Computed values

| Compound | Symmetry | Functional | Result | experiment |
|---|---|---|---|---|
| BiF3 | #63 | HSE06+BSE | lowest direct exciton binding energy 0.708 eV; lowest dipole-allowed exciton energy 5.950 eV; index of refraction at 589 nm (excitons included) 2.005 | BiF3 (phase not stated): refractive index 1.74 (at 589 nm) |
| Heusler ScCu2In | Fm-3m | LDA+SOC | mean atomic volume 15 Å³/atom | volume 16.09 Å³/atom (diffraction) |